## BiIn4Te2 (#141)
r²SCAN+rVV10 results
formation energy: -0.14 eV/atom

## Pt4Sr2As3 (#119)
r²SCAN results
formation energy: -0.91 eV/atom

## PtPdBaSb2 (#139)
r²SCAN+rVV10 results
formation energy: -0.88 eV/atom

## AlCu2Yb2 (#71)
r²SCAN results
formation energy: -0.35 eV/atom

## MnH2Cl6 (#15)
r²SCAN+U+rVV10 results
formation energy: -0.76 eV/atom

## Np2AuI8 (#2)
r²SCAN+rVV10 results
formation energy: -0.99 eV/atom

## NiSr2F7 (#14)
r²SCAN+U results
formation energy: -3.32 eV/atom

## C6H18N2O6P2 (#14)
r²SCAN+rVV10 results
formation energy: -0.68 eV/atom

## Cs3RbF (P21/c)
r²SCAN+rVV10 results
formation energy: -1.13 eV/atom

## Ba3Pa2PuN6 (C2/m)
r²SCAN results
formation energy: -1.43 eV/atom

## YLa14Ca (#123)
r²SCAN results
formation energy: 0.03 eV/atom

## AlMg3La2 (#166)
r²SCAN results
formation energy: -0.24 eV/atom

## W14TaHf (#65)
r²SCAN results
formation energy: -0.02 eV/atom

## KNbO3 (P4mm)
r²SCAN results
formation energy: -2.78 eV/atom
expt.: KNbO3 (orthorhombic perovskite, Amm2): formation enthalpy = -1336 kJ/mol (powder, 298 K, oxide melt solution calorimetry with thermochemical cycle)

## PuRhMnO6 (#15)
r²SCAN+U results
formation energy: -2.03 eV/atom

## Ba2Au5Ga2 (P4/mmm)
r²SCAN results
formation energy: -0.56 eV/atom